DFT results

La2Ag3AuSi4 (C222)
functional: PET-MAD-S 1.6 (machine-learned potential)
remark: without LO-TO splitting
top optical phonon: 391 cm⁻¹

CsNaHgF6 (P312)
functional: r2SCAN meta-GGA
remark: without LO-TO splitting
top optical phonon: 451 cm⁻¹

β-ZrSi (Cmcm)
functional: DFT (PBEsol)
remark: without LO-TO splitting
top optical phonon: 406 cm⁻¹

Ba2ZnPb (Fm-3m)
functional: SevenNet-0 (machine-learned potential)
remark: without LO-TO splitting
top optical phonon: 57 cm⁻¹

silver aluminum selenide (AgAlSe2) (P3m1)
functional: r2SCAN meta-GGA
remark: without LO-TO splitting
top optical phonon: 363 cm⁻¹

zinc-blende Si0.5Ge0.5 (F-43m), uniaxially strained by +3.6% along [001]
functional: GFN1-xTB (tight binding)
remark: without LO-TO splitting
top optical phonon: 324 cm⁻¹
lab value: Si0.5Ge0.5 (diamond-type random alloy, Fd-3m): highest zone-centre phonon = 490 cm⁻¹ (film, 300 K, Raman scattering)

orthorhombic calcium chloride (Pnnm)
functional: DFT (PBEsol)
remark: without LO-TO splitting
top optical phonon: 246 cm⁻¹

Ru3Ga (Fm-3m), in the Fe3Ga lattice
functional: DFT (PBEsol)
remark: without LO-TO splitting
top optical phonon: 326 cm⁻¹

Ca2AgSn (Fm-3m)
functional: PET-OMAD-S (machine-learned potential)
remark: without LO-TO splitting
top optical phonon: 183 cm⁻¹

NaAgGa2Te4 (I-4), -1.5% equibiaxial strain in (001)
functional: PET-OMat-S (machine-learned potential)
remark: without LO-TO splitting
top optical phonon: 195 cm⁻¹

Au5Pt3 (P4/mmm)
functional: MACE-MPA-0 (machine-learned potential)
remark: without LO-TO splitting
top optical phonon: 144 cm⁻¹

RbCu2VS4 (Ama2)
functional: HISS
remark: without LO-TO splitting
top optical phonon: 510 cm⁻¹

Hf2WSe4Te2 (P3m1)
functional: rVV10
remark: without LO-TO splitting
top optical phonon: 221 cm⁻¹

MnCo2Ge (Fm-3m), +1.6% uniaxial strain along [111], other dimensions held
functional: DFT (PBEsol)
remark: without LO-TO splitting
top optical phonon: 273 cm⁻¹

PtPdIn (C2/m)
functional: HSE06 hybrid DFT
remark: without LO-TO splitting
top optical phonon: 187 cm⁻¹

GaAlIn2SbAs3 (Pmm2)
functional: r2SCAN meta-GGA
remark: without LO-TO splitting
top optical phonon: 333 cm⁻¹

In2Al3N4Sb (Cm)
functional: DFT (PBEsol)
remark: without LO-TO splitting
top optical phonon: 692 cm⁻¹

MgCd2Sn2Te5 (I-4m2)
functional: DFT (PBEsol)
remark: without LO-TO splitting
top optical phonon: 260 cm⁻¹

BaCa2O3 (Immm)
functional: DFT (PBEsol)
remark: without LO-TO splitting
top optical phonon: 478 cm⁻¹

Hf10PbSi (C2/m)
functional: DFT (PBEsol)
remark: without LO-TO splitting
top optical phonon: 222 cm⁻¹

RbNaMg2As2 (P4mm)
functional: r2SCAN+D4
remark: without LO-TO splitting
top optical phonon: 306 cm⁻¹

gallium niobate (GaNbO4) (F-43m)
functional: BLYP
remark: without LO-TO splitting
top optical phonon: 972 cm⁻¹

Tl2MoO2S2 (C2/c)
functional: HSE12s
remark: without LO-TO splitting
top optical phonon: 924 cm⁻¹

SnTi2Te6 (C2/m)
functional: r2SCAN+rVV10
remark: without LO-TO splitting
top optical phonon: 249 cm⁻¹